DFT results

Ga2AlSb3 (C2221), (110) surface, 5.8 Å film | HSE06@PBE | valence band maximum below the vacuum level 4.6 eV
rock-salt PbS, (1 1 0)-oriented surface, slab thickness = 4.3 Å | DFT (PBE) | valence band maximum below the vacuum level 4.8 eV; vs experiment: PbS (Fm-3m): ionisation energy 5 eV (photoemission threshold)
CuPt-ordered In0.5Ga0.5As, (11-20)-oriented surface, slab thickness = 4.2 Å | DFT (LDA) | valence band maximum below the vacuum level 5.4 eV
hexagonal diamond (C), (10-10)-oriented surface, slab thickness 13.1 Å, H-passivated | DFT (PBE) | valence band maximum below the vacuum level 2.9 eV
AlBAs2 (R3m, no. 160), (11-20)-oriented surface, slab thickness = 12.8 Å | DFT (PBE) | valence band maximum below the vacuum level 4.7 eV
ordered Sc0.5Ga0.5N (P3m1, no. 156), (11-20)-oriented surface, slab thickness = 8.5 Å | DFT (PBE) | valence band maximum below the vacuum level 4.3 eV
CsVBr3 (P63/mmc), (11-20) surface, 7.5 Å film | DFT (PBE) (remark: not the ground state) | valence band maximum below the vacuum level 3.0 eV
CsBiF6, film, in (11-20) orientation,, approximately 8 Å thick | WC | valence band maximum below the vacuum level 9.3 eV
MgCd2C3N6 (C2/m), (010) surface, 5.2 Å film | DFT (r2SCAN) | valence band maximum below the vacuum level 5.1 eV
InGaAlAs3 (P3m1, no. 156), (11-20)-oriented surface, slab thickness = 8.2 Å | DFT (r2SCAN) | valence band maximum below the vacuum level 5.3 eV
HfZr2S6, 2D sheet | DFT (r2SCAN) | valence band maximum below the vacuum level 6.7 eV
CuPt-ordered GaP0.5As0.5, (11-20)-oriented surface, slab thickness = 7.8 Å | DFT (PBEsol) | valence band maximum below the vacuum level 5.1 eV
In2NAs (R3m), (11-20) surface, 5.8 Å film | DFT (PBEsol) | valence band maximum below the vacuum level 4.8 eV
SrCuFeO3 (Amm2), (010) surface, 7.9 Å film | PBEsol+U | valence band maximum below the vacuum level 4.1 eV
zinc-blende GaAs, (1 1 0)-oriented surface, slab thickness = 16.3 Å | DFT (PBE) | valence band maximum below the vacuum level 4.9 eV; vs experiment: ionisation energy 5.47 eV (single crystal, (110) face, cleaved surface, photoelectric yield spectra)
chalcopyrite BeSiAs2 (I-42d, no. 122), (1 1 0)-oriented surface, slab thickness = 3.8 Å | DFT (PBEsol) | valence band maximum below the vacuum level 5.6 eV
Rb2Se3 (Cmc2_1, no. 36), (1 1 0)-oriented surface, slab thickness = 18.7 Å | DFT (PBEsol) | valence band maximum below the vacuum level 3.9 eV
In2Ga2AlAs5 (Imm2), (100) surface, 6.2 Å film | DFT (PBEsol) | valence band maximum below the vacuum level 4.9 eV
Cs5Sr2Sb3 (I4/mmm), (100) surface, 11.7 Å film | AM05 | valence band maximum below the vacuum level 1.3 eV
MoSTe (Cm), sheet, 1 layer | DFT (LDA) | valence band maximum below the vacuum level 5.3 eV
chalcopyrite CdGeAs2 (I-42d), (110) surface, 4.2 Å film | DFT (LDA) | valence band maximum below the vacuum level 5.5 eV
ordered Ga0.2Al0.8Sb (R3m, no. 160), (11-20)-oriented surface, slab thickness = 8.8 Å | hybrid DFT (HSE06) | valence band maximum below the vacuum level 5.2 eV
SnSeS (Imma, no. 74), (1 1 0)-oriented surface, slab thickness = 13.3 Å | DFT (PBE) | valence band maximum below the vacuum level 5.8 eV
gamma-GaSe, 2D sheet, 2L | DFT (LDA) | valence band maximum below the vacuum level 5.5 eV; vs experiment: GaSe (phase not stated): ionisation energy 5.4 eV
YSc4N5 (C2/m, no. 12), (1 0 0)-oriented surface, slab thickness = 13.9 Å | DFT (PBE) | valence band maximum below the vacuum level 3.8 eV
GeBiSbTe4 (Cm, no. 8), 2D sheet, 1 monolayer | DFT (r2SCAN) (remark: doubtful) | valence band maximum below the vacuum level 5.3 eV
InN (F-43m), (110) surface, 14.1 Å film | DFT (PBEsol) | valence band maximum below the vacuum level 5.3 eV
Cd2STe (P3m1), (11-20) surface, 8.7 Å film | DFT (PBE) | valence band maximum below the vacuum level 5.5 eV
TiS2, 2D sheet | DFT (r2SCAN) | valence band maximum below the vacuum level 7.1 eV
α-SnSe (Pnma, no. 62), 2D sheet, 2L | RPBE+SOC | valence band maximum below the vacuum level 4.2 eV; vs experiment: SnSe (orthorhombic (GeS-type, Pnma)): ionisation energy 4.92 eV ((100) face, XPS secondary cut-off)
Ga3TeS2, sheet | hybrid DFT (HSE06) | valence band maximum below the vacuum level 6.2 eV
CdF2, film, in (111) orientation,, ~10 Å thick, outermost F replaced by H | DFT (r2SCAN) | valence band maximum below the vacuum level 5.9 eV